Simulation summary

compound  symmetry  case  method  result  expt.
Zn3Se2Te  Imm2, No. 44  -  PBEsol+U  calculated direct band gap 1.138 eV  -
AlRhF6  R-3  -1.5% uniaxial strain along [1-100]  GLLB-SC  calculated direct band gap 3.647 eV  -
2H-YCuO2  P63/mmc, No. 194  ε = +1.6% along [0001], all other strain components zero  DD-RSH-CAM  calculated direct band gap 5.247 eV  -
In2Al2As3Sb  Pmm2, No. 25  -  PBEsol  calculated direct band gap 0.304 eV  -
β-InSe  P63/mmc, No. 194  uniaxial [11-20] strain of -1%  HSE06+D3  calculated direct band gap 1.344 eV  unstrained InSe (P63/mmc): band gap 1.34 eV (single crystal, 17 K, optical absorption edge)
Rb3K3TeS2Se3  R3, No. 146  uniaxial [1-100] strain of +0.75%  r2SCAN  calculated direct band gap 1.409 eV  -
MgInAlSe4  I-4, No. 82  under biaxial strain of +1% in the (110) plane  r2SCAN  calculated direct band gap 2.373 eV  -
SrMgC2O6  R-3, No. 148  under biaxial strain of +2% in the (0001) plane  HSE06  calculated direct band gap 7.206 eV  -
Cs2KRbAu4Se4  Imm2, No. 44  uniaxial [100] strain of -2%  WC  calculated direct band gap 1.923 eV  -
chalcopyrite ZnSiAs2  I-42d, No. 122  pressurized to 1.5 GPa  evGW0@PBEsol  calculated direct band gap 1.411 eV  ZnSiAs2 (chalcopyrite, I-42d) at ambient pressure: smallest direct gap 2.13 eV (298 K)
KInO2  P63/mmc, No. 194  under biaxial strain of -1% in the (11-20) plane  AM05  calculated direct band gap 2.405 eV  -
cubic perovskite CsMgCl3  -  pressurized to 1 GPa  DD-RSH-CAM  calculated direct band gap 7.590 eV  CsMgCl3 (P63/mmc) at ambient pressure: band gap 8.5 eV
LaAlSe2  P21/m, No. 11  -  PBEsol  calculated direct band gap 1.169 eV  -
HgMg3Se3Te  P3m1, No. 156  under biaxial strain of -1.2% in the (11-20) plane  r2SCAN+D3(BJ)-ATM  calculated direct band gap 1.015 eV  -
Cs2LiBiBr6  Fm-3m, No. 225  -  GW (G0W0 from r2SCAN)  calculated direct band gap 5.152 eV  -
Ba2AuN  R-3m, No. 166  -  HSE06  calculated direct band gap 1.171 eV  -
Ga4PAs2Sb  R3m  -  HISS+SOC  calculated direct band gap 0.598 eV; directionally averaged hole effective mass (harmonic mean) 0.168 m_0  -
Cs3H2F  Immm, No. 71  under biaxial strain of -0.75% in the (001) plane  r2SCAN+D3(BJ)  calculated direct band gap 3.167 eV  -
Na2Li2SnO4  C2/m, No. 12  -  RS-DDH+SOC  calculated direct band gap 5.310 eV  -
Zn3WN4  I-42m  -1% biaxial strain in the (100) plane  LDA  calculated direct band gap 2.323 eV  -
BaSrCdF6  Imm2, No. 44  -  DD-RSH-CAM  calculated direct band gap 10.76 eV  -
MgMoN2  P63/mmc, No. 194  uniaxial [0001] strain of +1%  PBEsol  calculated direct band gap 1.687 eV  -
SnSiS2Se2  C2, No. 5  lattice parameters set to GeSiS2Se2 values  vdW-DF-cx  calculated direct band gap 1.736 eV  -
Ga2CS  I-42d, No. 122  lattice parameters set to Al2CS values  DD-r2SCANH  calculated direct band gap 2.743 eV  -